Simulation summary

monoclinic Ba1 Sn2 Te4 Tl2 (C2/m); DFT-LDA; calculated minimum direct energy gap 0.771 eV
In4Al2NSb2As3 (Pm); r2SCAN+D4 (remark: doubtful: it includes the strain energy of another functional's geometry); ΔE_mix vs. Pm In4Al2NSb5 and Pm In4Al2NAs5 21.32 meV per atom
A15 Mo3Sn, +1.6% biaxial strain in the (110) plane; hybrid DFT (HSE06); atomic volume 16.6 Å3/atom
Au2NiGa (P4/mmm); DFT (PBEsol); lowest optical-branch frequency at the BZ center (negative for an imaginary mode) 58.54 1/cm
tetragonal bismuth orthoniobate (BiNbO4) (I41/amd); DFT (PBEsol); atomic volume 15.5 Å3/atom [lab value: BiNbO4 (P-1): volume 13.55 Å³/atom (diffraction)]
chalcopyrite AgTlSe2 (I-42d), -2.25% biaxial strain in the (100) plane, other dimensions held; DFT (r2SCAN); average nearest-neighbour interatomic distance 2.613 Å; shortest Se–neighbor distance in the first coordination shell 2.595 Å; longest Se–neighbour distance in the first coordination sphere 2.661 Å
MoP2 (C2/m), at 3 GPa; DFT (PBEsol); lowest optical-branch frequency at the BZ center (negative for an imaginary mode) 187.8 1/cm
ZrSn2S5Se (P3m1); HSE06+D3(BJ); bulk modulus B_0 43 GPa
Sr2Pt2Si5Ge (Amm2); SevenNet-l3i5 (machine-learned potential); enthalpy of formation -0.66 eV/atom
trigonal Cd1 S2 Sn1 (P-3m1), on the lattice of SnHgS2; DFT-LDA; calculated E_gap 0.00 eV
tetragonal P1 Pd1 Sr1 (I41md); PBEsol+DMFT; maximum PM-phase persistent d-shell moment 0.025 Bohr magnetons; largest instantaneous d-shell magnetic moment 0.666 Bohr magnetons; mass enhancement factor 1.017
KInS (P21/m), +3% biaxial strain in the (001) plane; DFT (PBEsol); static relative permittivity 15.1
orthorhombic ordered Zr0.5Ti0.5VN2 (Pmmm); SevenNet-l3i5 (machine-learned potential); bulk modulus B_0 218 GPa
trigonal Cl6 Na1 Rb1 Te1 (P312), on the lattice of RbNaTeBr6; DD-RSH-CAM; calculated E_gap 5.69 eV
orthorhombic Ag7 Cu1 (Fmmm); EAM (force field); G_H 33.68 GPa; Hill-averaged Young's modulus 91.87 GPa; ν_VRH 0.364; isotropic aggregate V_P 3.914 km s⁻¹; polycrystalline shear wave velocity 1.812 km s⁻¹; Debye temperature from elastic constants 238.4 K
rhombohedral ordered In0.5Al0.5P (R3m), +2% biaxial strain in the (11-20) plane; PET-OMat-S+D3(BJ) (machine-learned potential); E_strain 8.646 meV per atom; average in-plane stress (σ_xx + σ_yy)/2 (tensile > 0) 2.968 GPa
tetragonal Be1 Cd2 S4 Zn1 (P-42m); SevenNet-0 (machine-learned potential); bulk modulus B_0 66 GPa
tetragonal B2 Ti2 W1 (P4/mbm); revTPSS; electronic density of states near the Fermi level (within about 0.2 eV) 0.450 states/eV per atom
KO (C2/m); r2SCAN+D4; atomic volume 19.2 Å3/atom [lab value: KO (Cmce): volume 19.10 Å³/atom (diffraction)]
rhombohedral As1 Br6 K2 Tl1 (R3); MS-PBEl; electron effective mass 0.49 m_0
Cd4HgSSe4 (R3m); SOGGA; atomic volume 27.4 Å3/atom
hexagonal La1 Si3 Ti1 (P63/mmc); hybrid DFT (HSE06); calculated E_gap 0.00 eV
tetragonal Nb2 Pt1 (I4/mcm); hybrid DFT (HSE06) (remark: without LO-TO splitting); ω_max(Γ) 275 1/cm
PdAuIn2 (Immm); DFT (r2SCAN); electronic density of states near the Fermi level (within about 0.4 eV) 0.251 states/eV per atom; Γ-point frequency of the computational cell's topmost phonon branch 145.4 1/cm